Calculated properties

- Al₂EuGe₂ (#164): DFT (PBEsol) a-axis length 4.208 angstrom, length of lattice vector c 6.969 angstrom, density 5.456 g/cc, average distance from each atom to its closest neighbor 2.638 angstrom, minimum atomic pair distance r_min 2.541 angstrom; vs experiment: a = 4.214, c = 7.32 Å (X-ray diffraction)
- manganese(II) nitride (#123): r2SCAN meta-GGA a-axis length 2.955 angstrom, length of lattice vector c 12.07 angstrom